Computed values

MACE-MPA-0 (machine-learned potential) gives Hf2P in P-62m, #189 ((0001) plane strained biaxially by +1.5%) an energy difference ΔE with respect to the unstrained lattice of 6.174 meV atom⁻¹ and a mean in-plane stress (negative in compression) of 3.574 GPa.
SCAN predicts that ordered PtPdGe0.5Si1.5 in Pm, #6 (uniaxial [100] strain of -2.4%) has a density of states N(E) averaged over approximately EF ± 0.2 eV of 0.258 states/eV per atom.
When Ni3Fe (Pm-3m) is measured, the saturation moment per atom is 1.183 μB (magnetic induction). DFT (LDA) predicts that L12 Ni3Fe in Pm-3m has a net spin moment of 1.15 Bohr magnetons per atom.
DFT-r2SCAN predicts that Fe3GaC in Pm-3m, #221 (magnetic moments reversed on every other (111) plane) has a computed bandgap energy of 0.00 eV.